Calculated properties

- (100) ordered Ga0.2Al0.8As surface in I-4m2, No. 119, 6.0 Å film: DFT-HSE06 computed energy gap 0.92 eV
- LaRuGe3 in I4mm, (100) surface, 8.8 Å film: DFT-HSE06 computed energy gap 0.00 eV
- Na2SnICl3 in Amm2, No. 38: DFT-HSE06 computed energy gap 3.47 eV
- nickel germanide (NiGe4) in P4/nbm, No. 125, (101) face, 7.6 Å film: DFT-HSE06 computed energy gap 0.00 eV
- intermetallic V2TiGa2 in P4/mbm, No. 127: DFT-HSE06 computed energy gap 0.00 eV
- beryllium silver tin sulfide (BeAg2SnS4) in I-42m, No. 121, (100) face, 13.1 Å film: DFT-HSE06 computed energy gap 1.58 eV
- YZrCo2 in P4/mmm, (110) surface, 6.8 Å film: DFT-HSE06 computed energy gap 0.00 eV
- ordered Mg0.4Cd0.6Te in Imm2, No. 44: DFT-HSE06 computed energy gap 2.14 eV; vs experiment: Mg0.4Cd0.6Te (alloy, F-43m): band gap = 2.35 eV (film, 5 K)
- (010) TlHClBr surface in Cm, No. 8, 12.5 Å film: DFT-PBEsol computed energy gap 3.47 eV
- (100) BeCd2SeTe2 surface in Imm2, No. 44, 8.4 Å film: HSEsol computed energy gap 2.19 eV
- Y2Pt2In3 in C2/m, (001) surface, 6.8 Å film: DFT-r2SCAN computed energy gap 0.00 eV
- calcium zinc aluminum silicide (CaZn2AlSi) in I-4m2, No. 119, (100) face, 4.0 Å film: DFT-HSE06 computed energy gap 0.00 eV
- magnesium zirconium antimonide (MgZrSb), slab cut parallel to the (100) plane, about 11 Å thick (on the ordered crystal's own axes), with Cd for the outermost Mg: vdW-DF3-opt2 computed energy gap 0.00 eV
- intermetallic La3Rh2Ga3 in P-62m, No. 189: PBEsol+DMFT computed energy gap 0.00 eV
- ordered Sr0.5Ca0.5SnTe2 in P2/m, No. 10: r2SCAN0 computed energy gap 2.35 eV
- (11-20) Y3PS2 surface in P-3m1, No. 164, 7.8 Å film: DFT-PBEsol computed energy gap 0.00 eV